First-principles data

Crystal & Space group & Case & Functional & Remark & Result & measured \\
\hline
GeSiC$_2$ & P3m1 & (11-20) biaxial strain, ε = +3.6% & PBEsol & - & avg. in-plane stress (+ = tension) 16.29 GPa & - \\
intermetallic HfSn & Pnma & - & rev-vdW-DF2 & doubtful & N(E) within ~0.2 eV of E$_F$ 0.233 states/eV per atom & - \\
Sb$_2$RuAlO$_6$ & C2/m & - & PBEsol & - & ΔE$_f$ -1.42 eV per atom & - \\
cobalt gallium germanide (Co$_4$GaGe$_3$) & R3 & - & LDA & - & N(E) within ~0.2 eV of E$_F$ 0.870 states/eV per atom; spin polarization P close to the Fermi level -23.65 %; largest on-site spin moment 0.170 μ_B & - \\
cobalt osmium oxide (Co$_2$Os$_2$O$_7$) & Fd-3m & - & PBE+U & - & ΔE$_f$ -1.26 eV per atom & - \\
O3-NaCoO$_2$ & - & - & MACE-MPA-0 (machine-learned potential) & - & VRH shear modulus G 54.81 GPa; VRH-averaged elastic modulus E 135.6 GPa; elastic constant C$_{11}$ 182.3 GPa; elastic constant C$_{12}$ 57.84 GPa; elastic constant C$_{13}$ 44.63 GPa; elastic constant C$_{33}$ 127.6 GPa & - \\
hexagonal GaS & - & - & PBE+D3(BJ) & without LO-TO splitting & ω$_{max}$(Γ) 358 cm⁻¹ & highest zone-centre phonon 360.7 cm⁻¹ (β, 293 K, A1g, Raman-active modes, Raman scattering) \\
indium aluminum nitride (InAl$_7$N$_8$) & P4/mmm & - & PBEsol & - & a 2.941 angstrom; c-axis length 16.57 angstrom; mass density 4.817 g cm⁻³; average nearest-neighbor distance 1.996 angstrom; smallest first-neighbour distance of indium 2.080 angstrom; largest In–ligand distance in the first coordination shell 2.334 angstrom & - \\
hafnium vanadium niobium nitride (HfV$_2$Nb$_2$N$_5$) & R3m & - & PET-MAD-S 1.6 (machine-learned potential) & - & mean atomic volume 10.2 Å³ per atom & - \\
wurtzite CdS & - & - & LDA & - & theoretical E$_g$^dir 0.978 eV & band gap 2.42 eV (hexagonal) \\
tetragonal HfO$_2$ & - & 10 GPa & PBE & - & a 3.544 angstrom; c-axis length 5.102 angstrom; mass density 10.91 g cm⁻³; average nearest-neighbor distance 2.061 angstrom; smallest first-neighbour distance of oxygen 2.061 angstrom; largest O–ligand distance in the first coordination shell 2.061 angstrom & HfO2 (tetragonal, P42/nmc) at ambient pressure: density 10.1 g/cm³ \\
magnesium zirconium titanium oxide (Mg$_2$ZrTiO$_6$) & P4/mmm & - & PBEsol & doubtful: it includes the strain energy of another functional's geometry & ΔE$_f$ -2.58 eV per atom & - \\
Mg$_2$SeTe & R3m & - & PBEsol & - & CBM effective mass 0.19 m_e & - \\
ZrClF & P6$_3$/mmc & same cell size and shape as TiClF & LDA & - & N(E) within ~0.2 eV of E$_F$ 0.774 states/eV per atom & - \\
sodium iron hydride (NaFeH$_4$) & Cmmm & - & LDA & - & mean atomic volume 8.7 Å³ per atom & - \\
Al$_2$SeS & - & nanosheet & PET-MAD-S 1.6 (machine-learned potential) & without LO-TO splitting & ω$_{max}$(Γ) 456 cm⁻¹ & - \\
ScSbSeTe$_2$ & - & nanosheet & PBE & doubtful & ionization potential 5.09 eV & - \\
Sn$_2$Pb$_2$SSe$_3$ & Pm & 2 GPa & rev-vdW-DF2 & - & a 4.270 angstrom; b lattice parameter 4.238 angstrom; c-axis length 11.54 angstrom; mass density 7.323 g cm⁻³; average nearest-neighbor distance 2.770 angstrom & - \\
lead hafnium titanium oxide (Pb$_3$HfTi$_2$O$_9$) & Cmmm & 8 GPa & SCAN & - & CBM effective mass 0.72 m_e & - \\
Al$_3$P$_2$As & I-4m2 & - & MACE-MPA-0 (machine-learned potential) & without LO-TO splitting & ω$_{max}$(Γ) 428 cm⁻¹ & - \\
In3AuSn & Cm & -1.2% biaxial strain in the (001) plane & PBEsol & - & largest Sn–ligand distance in the first coordination shell 3.455 angstrom; relative change in the (001) interplanar spacing 1.579 % & - \\
aluminum gallium phosphide (AlGa$_3$P$_4$) & P-43m & (001) biaxial strain, ε = +2.4% & PBEsol & without LO-TO splitting & ω$_{max}$(Γ) 417 cm⁻¹ & - \\
SrCaHfZrO$_6$ & F-43m & - & r²SCAN & - & a 8.221 angstrom; mass density 5.899 g cm⁻³; average nearest-neighbor distance 2.219 angstrom & - \\
tin titanium oxide (SnTi$_2$O$_6$) & C2 & - & PBEsol & - & mass density 3.091 g cm⁻³; average nearest-neighbor distance 1.822 angstrom; a 9.821 angstrom; b lattice parameter 5.533 angstrom; c-axis length 6.139 angstrom; conventional unit cell angle β 90.60 ° & - \\
Cs$_2$Ga$_2$Br$_3$F$_3$ & R3m & - & LDA & - & theoretical E$_g$^dir 2.740 eV & - \\
MnOF & Pnma & - & rev-vdW-DF2 & - & N(E) within ~0.4 eV of E$_F$ 0.213 states/eV per atom; spin polarization P close to the Fermi level 98.91 %; largest on-site spin moment 3.701 μ_B & - \\
HfSiP$_2$I$_2$ & Pm & 0.5 GPa & r²SCAN+D3(BJ) & - & mean atomic volume 28.8 Å³ per atom & - \\
AlB2-type TaB2 & P6/mmm & - & SevenNet-l3i5 (machine-learned potential) & - & mean atomic volume 9.3 Å³ per atom & volume 8.90 Å³/atom (diffraction) \\
h-BN & - & (0001) biaxial strain, ε = +2% & GW (G0W0 from PBE) & - & theoretical energy gap 4.86 eV & unstrained BN (h-BN, P63/mmc): band gap 6.1 eV \\
copper cobalt sulfide (CuCoS$_2$) & P-6m2 & - & PBE+D3(BJ) & - & N(E) within ~0.4 eV of E$_F$ 0.704 states/eV per atom; spin polarization P close to the Fermi level -36.44 %; largest on-site spin moment 1.477 μ_B & - \\
omeiite (OsAs$_2$) & Pnnm & (010) biaxial strain, ε = +0.5% & PBEsol & - & theoretical E$_g$^dir 0.893 eV & - \\
MoSiC$_2$ & P3m1 & - & PBEsol & - & frequency of the lowest Γ-point optical mode (negative values denote imaginary frequencies) 85.49 cm⁻¹ & - \\